DFT results

| compound | space group | system | experiment | theory | result |
|---|---|---|---|---|---|
| TaSr2NO3 | Cmcm, no. 63 | (010)-plane biaxial strain: -2.4% | - | DFT-HSE06 | computed Eg 1.8 eV |
| CaMg2Sb2 | P-3m1 | +1% uniaxial strain along [11-20] | unstrained CaMg2Sb2 (P-3m1): thermal conductivity = 4.55 W/(m K) (polycrystal, 295 K, laser flash) | DFT-r2SCAN | lowest optical phonon frequency at Γ (imaginary shown as negative) 79.27 cm⁻¹; Tr(κL)/3 at 300 K 5.267 W/m·K; lattice contribution to the thermal conductivity normal to the c axis at 300 K 5.478 W/m·K; lattice thermal conductivity in the c direction at 300 K 4.846 W/m·K; mean κ_lat of the monoisotopic crystal at T = 300 K 5.341 W/m·K |